1. In₂Al₂NP₃ (Pmm2), neutral missing Al atom (V_Al), 32-atom supercell: PBEsol+SOC (remark: doubtful) total spin magnetic moment of the cell 0.177 Bohr magnetons, maximum atom-resolved spin moment 0.025 Bohr magnetons
2. Sn3PbSi2 (I-4m2): HSE06 calculated band gap 0.00 eV
3. Ti₅NbCN₅ (P3m1), neutral missing Ti atom (V_Ti) (site 5 of 5), 48-atom supercell, referenced to the pure elements: PBEsol E_form 3.56 eV
4. Ti₂In₅ (P4/mbm), Ag atom occupying an In lattice site (Ag_In) (site 1 of 2), substituted fraction x = 1/20: r2SCAN electronic DOS in a window of about ±0.4 eV centered on the Fermi energy 0.677 states/eV per atom
5. V2FeNiSn2 (I-42d), neutral Sn-on-V antisite, 24-atom cell, from the pure elements: PBEsol E_form 0.99 eV
6. EuCdPb (P6₃mc), (11-20) face, t_film = 10.0 Å: PBEsol avg. NN distance r_NN 3.023 angstrom, film thickness measured between the outermost atomic centers 7.844 angstrom, shortest interatomic contact 2.939 angstrom
7. D022 VPd₃ (I4/mmm): MN15-L electronic DOS in a window of about ±0.4 eV centered on the Fermi energy 0.843 states/eV per atom, spin polarization P close to the Fermi level 50.85 %, maximum atom-resolved spin moment 2.237 Bohr magnetons
8. MgZr2Ti (P4/mmm), neutral H interstitial, 36-atom cell, from the pure elements: r2SCAN E_form -0.79 eV
9. V₂Ga₃Si (Fdd2): PBEsol (remark: doubtful: the reference from which the result counts may be unsound) excess enthalpy over a mechanical mixture of Fddd VGa₂ and Fddd VSi₂ -9.391 meV per atom
10. Nb₃MoCo₂Cu₂ (P4mm): r2SCAN a 4.409 angstrom, unit-cell parameter c 5.869 angstrom, ρ 9.018 g/cm3, avg. NN distance r_NN 2.561 angstrom, mean bond length at the Co site for 14-fold coordination 2.770 angstrom
11. BaRhGe3 (I4mm), (100) surface, 11.3 Å film: mBEEF electron work function 3.67 eV
12. AgCuS (Cmcm): r2SCAN a 3.931 angstrom, b 6.764 angstrom, unit-cell parameter c 8.271 angstrom; vs measured: a = 4.06, b = 6.66, c = 7.99 Å (diffraction, on the paper's own axes)
13. H₂Pb₃O₃I₂ (P-1), neutral missing I atom (V_I) (1-fold site), 40-atom supercell: r2SCAN average nearest-neighbor outward relaxation at the defect site -0.641 angstrom, maximum host-atom displacement Δr_max 0.644 angstrom
14. CuMoO₄-III, Al atom occupying a Cu lattice site (Al_Cu), substituted fraction x = 1/4: PBEsol+U (remark: not the ground state) calculated energy of the lowest unoccupied state relative to the highest occupied state 0.000 eV
15. CuFeSb (R3m), (11-20) face, t_film = 6.1 Å: HSE06 (remark: doubtful: the cells may differ in a second way, such as a distortion that only some of them made, so their differences needn't come from the stated change) magnetic moment per atom 1.00 Bohr magnetons per atom
16. Ca2Au2Al (C2/c), (100) surface, 19.7 Å film: PBEsol electron work function 2.81 eV
17. Cd₃STe₂ (Imm2): r2SCAN calculated maximum gap around the Fermi energy 0.988 eV, calculated energy of the lowest unoccupied state relative to the highest occupied state 0.988 eV
18. Ru₅Pt₄ (I4/mmm), Cu atom occupying a Pt lattice site (Cu_Pt), substituted fraction x = 1/12: r2SCAN electronic DOS in a window of about ±0.4 eV centered on the Fermi energy 0.957 states/eV per atom
19. SrW₄O₁₂ (Im-3m): r2SCAN electronic DOS in a window of about ±0.4 eV centered on the Fermi energy 0.140 states/eV per atom
20. Bi₃Te₂S (P-3m1), Cd atom occupying a Bi lattice site (Cd_Bi) (next to 6 Te), 4.17% Cd substitution: optB86b-vdW calculated energy of the lowest unoccupied state relative to the highest occupied state 0.000 eV
21. CaRuB (P4/nmm), neutral Ru self-interstitial (Ruᵢ), 24-atom supercell, referenced to the pure elements: HSE06 (remark: doubtful: it includes the strain energy of another functional's geometry) E_form 1.26 eV
22. Ta₂RhAl₃ (P6₃/mmc): HSE06 electronic DOS in a window of about ±0.4 eV centered on the Fermi energy 0.458 states/eV per atom
23. Ba₂SrPbO₅ (P-42m): r2SCAN effective mass of electrons 0.45 m_0
24. NaSr₃TaO₆ (R-3c), neutral Ta on the Na site (Ta_Na), 44-atom supercell, referenced to the pure elements: r2SCAN E_form 3.61 eV